DFT results

BEEF-vdW predicts that IrCoNi2Si8 [R-3m] (at 6 GPa) has an average volume per atom of 13.3 Å³/atom.
rev-vdW-DF2 gives Ga2TeSe [#187] (P-6m2 order with 0% unlike pairs) an E_rel (reference: P-6m2 ordering, 33% unlike pairs) of 0.749 meV per atom.
HSE06 predicts that In5AlP4As2 [P3m1] (+2% biaxial strain in the (11-20) plane) has a lattice parameter along the a axis of 4.219 angstrom, a c lattice constant of 20.87 angstrom, a D_calc of 4.592 g/cm^3, a mean NN distance of 2.544 angstrom, a shortest In–neighbor distance in the first coordination shell of 2.567 angstrom and a maximum first-shell bond length around indium of 2.670 angstrom.
HSE06 gives PtCa2O4 [#65] (at 12 GPa) a lattice parameter along the a axis of 6.522 angstrom, a lattice constant b of 8.959 angstrom, a c lattice constant of 3.151 angstrom, a D_calc of 6.119 g/cm^3, a mean NN distance of 2.097 angstrom and a shortest Pt–neighbor distance in the first coordination shell of 2.028 angstrom.
HSE06 predicts that ReCs3O4 [#121] has a ΔE_f of -1.60 eV atom⁻¹.
PBEsol gives AlCd2AgSe4 [#8] (+3% uniaxial strain along [100], other dimensions held) (remark: doubtful: the gap is so narrow that the bands may be crossed or inverted) a calculated band gap E_g of 0.09 eV.
HSE06 gives WCdN2 [#194] an electronic density of states near the Fermi level (within about 0.2 eV) of 0.054 states/eV per atom, a Hill shear modulus of 100.1 GPa, a polycrystalline Young's modulus (Hill) of 264.3 GPa, a C11 of 505.9 GPa, a C12 of 188.2 GPa and a C13 of 120.2 GPa.
PBEsol gives Al6Ga2Fe [#189] a C13 of 60.69 GPa, a C33 of 114.8 GPa, a C44 of 44.59 GPa, a largest on-site spin moment of 0.450 Bohr magnetons, a ν (Hill average) of 0.278 and an aggregate compressional wave velocity V_P of 5.997 km/s.
HSE06 gives Np [#229] an electronic density of states near the Fermi level (within about 0.2 eV) of 2.530 states/eV per atom and a ⟨v_F⟩ of 3.841 10⁵ m/s.
HSE06 gives TaRuCoGa [F-43m] a calculated band gap E_g of 0.00 eV.
MACE-MPA-0 (machine-learned potential) predicts that Cd6SSeTe4 [#164] has a C44 of 19.50 GPa, a ν (Hill average) of 0.331, an aggregate compressional wave velocity V_P of 3.195 km/s, a transverse elastic wave velocity in the polycrystal of 1.607 km/s and an elastic Debye temperature θ_D of 179.5 K.
r2SCAN predicts that VLaS4 [#88] (remark: doubtful) has an effective mass of electrons of 1.85 m_e.
r2SCAN gives HgPbBaO2Cl2 [#8] (on the lattice of BaPbHgO2Br2) a mean NN distance of 2.493 angstrom and a mean distance between the Cl site and its first-shell neighbors of 3.691 angstrom.
mBEEF gives Ni2Y2Si [#71] an electronic density of states near the Fermi level (within about 0.2 eV) of 0.674 states/eV per atom.
PBEsol gives brownmillerite-type Al2Ca2O5 an average volume per atom of 11.3 Å³/atom.
When GaNiTi (P-62m) is measured, the volume is 14.08 Å³/atom (diffraction). PBEsol gives GaNiTi [#189] an average volume per atom of 13.5 Å³/atom.
rVV10 gives C4H10N4Se2 [#2] (at 4 GPa) an effective mass of electrons of 1.95 m_e.
mBEEF predicts that Al2Rb2Se3S [#6] (remark: doubtful: it includes the strain energy of another functional's geometry) has a ΔE_f of -1.36 eV atom⁻¹.
r2SCAN gives Ti8Ge [#139] (on the lattice of Ti8Sn) an electronic density of states near the Fermi level (within about 0.2 eV) of 1.198 states/eV per atom.
HSE06+D3(BJ) gives C22H12Se2 [#1] a calculated band gap E_g of 1.82 eV.
HSE06 gives ZnLiPd2Pt4Mg8 [#10] a calculated band gap E_g of 0.00 eV.
PET-OMat-S (machine-learned potential) gives MnFe3Pd [I4mm] a bulk modulus K of 118 GPa.
PBEsol+DMFT gives Ag2Pt9Cr [#123] a largest long-lived d-shell local moment in the paramagnetic state of 3.381 Bohr magnetons and an instantaneous d-shell moment (maximum over sites) of 3.649 Bohr magnetons.
r2SCAN predicts that CdCa [#227] has an average volume per atom of 25.4 Å³/atom.
PBEsol gives PtCu3RuTa [#8] (Cm order with 33% unlike pairs) a ΔE_f of -0.03 eV atom⁻¹.
r2SCAN gives AlHgCuSe3 [#8] a ΔE_f of -0.57 eV atom⁻¹.
rev-vdW-DF2 predicts that WSSe [#164] has a ΔE vs. P3m1 order of -0.058 meV per atom.
mTASK gives HT-TiPtGe [Pnma] (-1.5% biaxial strain in the (001) plane) (remark: doubtful: the average over energy may be far from the value at the Fermi level itself, and can even change the other way) an electronic density of states near the Fermi level (within about 0.4 eV) of 0.301 states/eV per atom.
PBEsol gives Cu2Pt4Se3S3 [#156] (on the lattice of Pt4Ag2Se3S3) an electronic density of states near the Fermi level (within about 0.4 eV) of 0.370 states/eV per atom.
PBEsol predicts that Ga2CdRh2La3 [#38] (on the lattice of La3Rh2InGa2) has a mean NN distance of 2.797 angstrom and a mean bond length between the Cd site and its 10 nearest neighbours of 3.250 angstrom.
DD-r²SCANH gives SnCdPb2S4 [#166] a calculated band gap E_g of 0.86 eV.
LDA gives FeW2B2 [#127] an electronic density of states near the Fermi level (within about 0.2 eV) of 0.557 states/eV per atom, a spin polarization near E_F of -47.36 % and a largest on-site spin moment of 1.387 Bohr magnetons.